Calculated properties

GGA-PBEsol gives TaNbRu2 in P4/mmm an a-axis lattice constant of 3.020 Å, a c of 6.828 Å, a ρ of 12.69 g/cm^3, a mean distance to the closest neighbouring atom of 2.698 Å, a distance from niobium to the closest atom in its first coordination shell of 2.811 Å and a largest Nb–ligand distance in the first coordination shell of 3.020 Å.
r2SCAN+rVV10 gives BN in P-6m2 (+4.5% biaxial strain parallel to (0001)) an a-axis lattice constant of 2.615 Å, a c of 6.457 Å, a ρ of 2.156 g/cm^3, a mean distance to the closest neighbouring atom of 1.510 Å, a distance from nitrogen to the closest atom in its first coordination shell of 1.510 Å and a largest N–ligand distance in the first coordination shell of 1.510 Å. When unstrained BN (c-BN, F-43m) is measured, the density is 3.487 g/cm³ (298 K). When unstrained BN (α, hexagonal, P-6m2) is measured, a = 2.504, c = 6.661 Å.
GGA-PBE gives ZrTiO4 in I-4m2 an a-axis lattice constant of 3.919 Å, a c of 10.26 Å, a ρ of 4.278 g/cm^3, a mean distance to the closest neighbouring atom of 1.999 Å, a distance from titanium to the closest atom in its first coordination shell of 1.987 Å and a largest Ti–ligand distance in the first coordination shell of 1.996 Å. Measurements on ZrTiO4 (orthorhombic, Pbcn) find a density of 5.15 g/cm³ (theoretical density from unit cell).
r²SCAN gives ZrGeSi2O8 in C2/m (at 6 GPa) an a-axis lattice constant of 8.694 Å, a b-axis length of 5.779 Å, a c of 4.391 Å, a ρ of 5.241 g/cm^3, a mean distance to the closest neighbouring atom of 1.811 Å and a distance from oxygen to the closest atom in its first coordination shell of 1.743 Å.
GGA-PBE predicts that MgPt2In3 in R3m has an a-axis lattice constant of 4.559 Å, a c of 22.16 Å, a ρ of 9.478 g/cm^3 and a mean distance to the closest neighbouring atom of 2.757 Å.
rev-vdW-DF2 gives W3MoS5Se3 in Pm (P = 8 GPa) an a-axis lattice constant of 5.453 Å, a b-axis length of 3.153 Å, a c of 11.89 Å, a ρ of 8.488 g/cm^3, a mean distance to the closest neighbouring atom of 2.422 Å and a distance from tungsten to the closest atom in its first coordination shell of 2.388 Å.
GGA-PBEsol gives alumotantite (AlTaO4) (+1% [010] uniaxial strain) an a-axis lattice constant of 4.459 Å, a b-axis length of 11.41 Å, a c of 4.756 Å, a ρ of 7.464 g/cm^3, a mean distance to the closest neighbouring atom of 1.892 Å and a distance from tantalum to the closest atom in its first coordination shell of 1.922 Å. Measurements on AlTaO4 (Pbcn) find a = 4.473, b = 11.308, c = 4.775 Å (diffraction, on the paper's own axes). Measurements on unstrained AlTaO4 (alumotantite, Pbcn) find a density of 7.47 g/cm³.
GGA-PBEsol gives Li2SrGa2 in I4/mmm (+3% biaxial strain parallel to (001)) an a-axis lattice constant of 4.939 Å, a c of 9.133 Å, a ρ of 3.592 g/cm^3, a mean distance to the closest neighbouring atom of 2.715 Å, a largest Ga–ligand distance in the first coordination shell of 2.694 Å and a (001) out-of-plane strain of -1.655 %.